KNa2FeO3 (Pnma): calculated and measured properties

Volume. Calculations give 14.7 Å³/atom with r2SCAN+U and 14.59 Å³/atom with DFT-r2SCAN. Measurements give 14.69 Å³/atom (diffraction).